First-principles data

## Hf₂Ta₇C₆ in P1
PET-OMAD-S (machine-learned potential) results
G_Hill: 127.1 GPa
E_Hill: 322.5 GPa
VRH Poisson's ratio: 0.269
longitudinal acoustic velocity (polycrystalline average): 5.253 km s⁻¹
transverse sound velocity vt of the polycrystalline aggregate: 2.953 km s⁻¹
Debye temperature from elastic constants: 417.3 K

## Sc4Sb3Se in Cmmm, +1% biaxial strain in the (001) plane
PET-OMAD-S (machine-learned potential) results
cell volume per atom: 23.5 Å³ per atom

## Co2SbPO6 in Cmcm
DFT-PBEsol results
remark: not the ground state
net magnetic moment μ: 0.60 Bohr magnetons per atom

## Au3Li7 in C2/m
DFT-r2SCAN results
K0: 39 GPa

## CdIn₄Se₇ in C2/c, same cell size and shape as CdGa₄Se₇
r²SCANh results
computed min. direct gap: 1.490 eV

## ZrTe₅ in Cmcm
r²SCAN+rVV10 results
K0: 24 GPa

## U₃Os₂NiAl₃ in P6̄2m
DFT (LDA) results
electronic DOS in a window of about ±0.2 eV centered on the Fermi energy: 1.881 states/eV per atom
spin polarization near the Fermi level: 50.24 %
largest local spin magnetic moment μ_spin: 1.122 μB

## C8H8ClNO6 in P-1, at 4 GPa
HSEsol results
computed min. direct gap: 3.805 eV

## Sc₂In₃AlN₆ in P3m1, (0001) in-plane biaxial strain of +2.4%
DFT-PBEsol results
computed band-gap energy: 1.12 eV

## Al₃B₂N₃As₂ in R3m
DFT-PBEsol results
cell volume per atom: 12.3 Å³ per atom

## CuMg5 in P4/mmm
SevenNet-0 (machine-learned potential) results
lowest ω_opt(Γ) (< 0 if imaginary): 71.89 cm⁻¹

## SnBiSe3 in R-3, -1.6% biaxial strain in the (0001) plane
HSE06+D3 results
computed min. direct gap: 0.769 eV
energy relative to the unstrained structure: 4.015 meV atom⁻¹
mean in-plane stress (negative in compression): -1.355 GPa

## CuWO3F2 in P21/m, at 16 GPa
DFT-r2SCAN results
net magnetic moment μ: 0.14 Bohr magnetons per atom

## YS in Fm3̄m, same cell size and shape as LaS
DFT-HSE06 results
elastic stiffness c44: 17.89 GPa
VRH Poisson's ratio: 0.244
longitudinal acoustic velocity (polycrystalline average): 4.244 km s⁻¹
transverse sound velocity vt of the polycrystalline aggregate: 2.468 km s⁻¹
Debye temperature from elastic constants: 278.4 K
measured: YS (Fm-3m): transverse speed of sound = 3.18 km/s (from the elastic constants, on a single crystal); unstrained YS (Fm-3m): C44 = 30 GPa, Poisson's ratio = 0.284 (single crystal, isotropic average of ultrasonic single-crystal elastic constants), longitudinal speed of sound = 5.794 km/s (single crystal, isotropic average of ultrasonic single-crystal elastic constants); unstrained YS (NaCl structure, Fm-3m): Debye temperature = 387 K (from elastic constants, from measured elastic constants)

## CdZn₃S₂Se₂ in Cmm2, same cell size and shape as PbZn₃S₂Se₂
DFT-PBEsol results
K0: 45 GPa

## PdSnTeSe₃ in P2₁, uniaxial strain ∥ [010]: +1%
DFT-HSE06 results
computed min. direct gap: 0.855 eV

## Fe₃Co₂Sn₃ in R3m, 3 GPa
PET-OMat-S (machine-learned potential) results
cell volume per atom: 14.3 Å³ per atom

## Mo₂CrTiN₄ in P3̄m1
MACE-MPA-0 (machine-learned potential) results
K0: 386 GPa

## Ge₃Sc₂Se₃Te₃ in R3m
r²SCAN+rVV10 results
cell volume per atom: 26.3 Å³ per atom

## PdAu₂Sn₄ in R3̄m
PET-OMat-S (machine-learned potential) results
lowest ω_opt(Γ) (< 0 if imaginary): 23.24 cm⁻¹

## alpha-Ga₄GeO₈ in C2/m, uniaxial strain ∥ [010]: -3%
DFT-PBEsol results
energy relative to the unstrained structure: 9.502 meV atom⁻¹
stress along the uniaxial loading direction (positive for tension): -9.266 GPa

## Y₃InN₂ in P6₃/mmc, 8 GPa
DFT-r2SCAN results
cell volume per atom: 17.8 Å³ per atom

## BaVO₂H in P4/mmm
DFT-PBEsol results
net magnetic moment μ: 0.00 Bohr magnetons per atom

## Ru2Ni in C2/m
DFT-r2SCAN results
computed band-gap energy: 0.00 eV

## NaCaLuH6 in P-6
PET-OMat-S+D3(BJ) (machine-learned potential) results
cell volume per atom: 10.4 Å³ per atom

## MgLuPd₄In₂ in R3̄m
rSCAN results
computed band-gap energy: 0.00 eV

## MgPdRuGe₂ in I4̄m2
MACE-MPA-0 (machine-learned potential) results
K0: 114 GPa

## Cs₂TiCl₄IBr in I4mm
DFT-HSE06 results
computed band-gap energy: 2.43 eV

## Cs₂Rb₂HgSb₂ in R3̄m, same cell size and shape as Cs₂K₂HgSb₂
DFT-PBEsol results
K0: 14 GPa

## InGeP in R3m
r²SCAN+D3(BJ) results
electronic DOS in a window of about ±0.2 eV centered on the Fermi energy: 0.287 states/eV per atom
mean carrier speed at the Fermi energy: 8.161 10⁵ m/s

## C₃H₈ClNO₄ in P2₁/c
r²SCAN+D3(BJ)-ATM results
electron effective mass: 1.20 m₀

## CrMoO₃ in R3̄c
DFT (LDA) results
net magnetic moment μ: 0.75 Bohr magnetons per atom